TlBiP2S6 (P21): theory against experiment

Band gap. Calculations give 2.24 eV with DFT-r2SCAN, 2.05 eV with r2SCAN+rVV10, 2.03 eV with DFT-PBE, 2.68 eV with HSE06+D3 and 2.47 eV with DFT-HSE06. In the lab it is 1.81 eV (optical).

Volume. Calculations give 24.96 Å³/atom with DFT-r2SCAN, 26.04 Å³/atom with DFT-PBE, 23.82 Å³/atom with r2SCAN+rVV10 and 23.55 Å³/atom with HSE06+D3. Experiment gives 23.81 Å³/atom (273 K, diffraction).